Calculated properties

* orthorhombic MgGeN2 [Pna21]: vdW-DF-cx cell volume per atom 12.2 Å3/atom
* Mo2WTa3 [P4/mmm]: optB88-vdW cell volume per atom 16.8 Å3/atom
* InAl3P2As2 [R3m], +1% biaxial strain in the (0001) plane: GFN1-xTB (tight binding) cell volume per atom 23.0 Å3/atom
* AlSnMn [P42/mmc]: AM05 cell volume per atom 17.5 Å3/atom
* Pt2Pd2CoNi3 [C2/m]: r2SCAN cell volume per atom 13.1 Å3/atom
* Au2Nb3Ta [Amm2]: HSE06 cell volume per atom 17.5 Å3/atom
* AgHgPSe4 [Pc]: PET-OMAD-S+D3(BJ) (machine-learned potential) cell volume per atom 22.6 Å3/atom
* zinc aluminum selenide [P-42m]: PBEsol cell volume per atom 23.3 Å3/atom; vs experimental value: ZnAl2Se4 (I-4): volume = 23.58 Å³/atom (diffraction)
* Pt2RhCu3 [P4/mmm]: HSE06 cell volume per atom 13.5 Å3/atom
* MoW2TaSi8 [Pmmm]: r2SCAN cell volume per atom 13.7 Å3/atom
* AuBi3O6 [P2/m]: PBEsol cell volume per atom 15.3 Å3/atom
* Rh9Ta2Zr [P-3m1], +1% strain applied along the [11-20] axis: r2SCAN cell volume per atom 14.7 Å3/atom
* Sc2RuAg2 [I4/mmm]: r2SCAN cell volume per atom 17.7 Å3/atom
* CdHg2Se2Te [Imm2]: CAM-B3LYP cell volume per atom 31.4 Å3/atom
* GaPtHf [P-6m2]: mBEEF cell volume per atom 16.4 Å3/atom
* Pb4MgTeS3Se [Cm]: PBEsol cell volume per atom 26.2 Å3/atom
* Ca3SrTeS3 [Amm2]: r2SCAN+D3(BJ)-ATM cell volume per atom 26.2 Å3/atom
* V2CuC [R3m]: PET-OMAD-S (machine-learned potential) cell volume per atom 11.1 Å3/atom
* CoFeTiSi [F-43m], (001) biaxial strain, ε = +0.75%: LAK cell volume per atom 11.9 Å3/atom
* ScYB4 [Immm]: r2SCAN cell volume per atom 11.1 Å3/atom
* Al3Ga2P2Sb3 [R3m], under 3 GPa: r2SCAN+SOC cell volume per atom 24.4 Å3/atom
* TaZrB4 [P6/mmm], (1+1) SL: PBEsol cell volume per atom 9.5 Å3/atom
* CuCoSr2 [R3m]: r2SCAN (remark: doubtful: the cell isn't fully relaxed) cell volume per atom 30.7 Å3/atom
* Cd3In3P3Se2S [Cm], at 0.5 GPa: HSE06 cell volume per atom 26.4 Å3/atom